DFT results

hexagonal Ca₆MnN₅ (space group P6₃/mcm), Caᵢ⁰, supercell size: 24 atoms, reference: pure elements
functional: DFT (PBEsol)
defect formation enthalpy ΔH_f: 2.46 eV

hexagonal Li₂AuP (space group P6₃/mmc)
functional: DFT (PBE)
remark: without LO-TO splitting
top zone-centre optical mode: 424 cm^-1

In2GaAl2P5 (space group Cm)
functional: WC
electron effective mass: 0.33 m0

monoclinic Ru₅Rh₂ (space group C2/m), (100) slab, 4.4-Å-thick slab
functional: r2SCAN+SOC
remark: doubtful: it includes the strain energy of another functional's geometry
surface formation energy: 2.81 J/m^2

orthorhombic Te₆O₁₁Br₂ (space group Cmcm), Oᵢ⁰, 38-atom simulation cell
functional: HSE06@PBE
calculated HOMO-LUMO gap: 2.453 eV
total spin moment per cell: 2 Bohr magnetons
max. atomic spin moment m_s: 0.806 Bohr magnetons

hexagonal ordered WS₀.₅Se₁.₅ (space group P-6m2), Se_S⁰, 36-atom simulation cell
functional: r2SCAN+D3(BJ)
average outward breathing displacement of the defect's nearest neighbours: 0.044 Å
maximum atomic displacement in the host lattice: 0.050 Å

rock-salt LuBi (space group Fm-3m), (001) slab, 6.1-Å-thick slab
functional: WC
calculated band gap: 0.00 eV
expt.: bulk LuBi (Fm-3m): band gap = 0 eV (metallic, no gap)

W2Se3Te (space group Pmn21), I substituting for Se (site 1 of 3), 8.33% I
functional: PBE+D3(BJ)
lattice parameter a: 3.338 Å
b-axis lattice constant: 13.23 Å
lattice parameter c: 5.769 Å
mean dopant–neighbour distance over the 3 closest atoms: 2.797 Å
relative change in volume per atom: 1.319 %

calcite CaCO₃
functional: SevenNet-0 (machine-learned potential)
V/N: 12.7 Å^3/atom
expt.: volume = 12.27 Å³/atom (diffraction)

Ni, (0001) slab, approx. thickness 8 Å, Pd instead of the outermost Ni
functional: DFT-LDA
magnetic moment per atom: 0.43 μ_B/atom

trigonal Ta₄CN (space group P-3m1), C_N⁰, 24-atom simulation cell
functional: WC
D(E) averaged from about 0.4 eV below to about 0.4 eV above E_F: 0.330 states/eV per atom

rhombohedral ordered Mg₀.₂₅Zn₀.₇₅O (space group R-3m), (11-20) slab, 7.6-Å-thick slab
functional: PBE+D3
remark: doubtful: the gap is so narrow that the bands may be crossed or inverted
calculated band gap: 0.14 eV
expt.: Mg0.25Zn0.75O (alloy, wurtzite, P63mc): band gap = 3.8 eV (film, 300 K, optical absorption)